First-principles data

According to MACE-MPA-0 (machine-learned potential), L12 InPt₃ has a volume of 16.7 Å³/atom. In experiments on it, the volume is 15.86 Å³/atom (diffraction).

According to SCAN, SiS₂ (silicon disulfide) in P3₂21 has a volume of 21.5 Å³/atom. Experimentally, SiS2 (I-42d) has a volume of 21.34 Å³/atom (diffraction).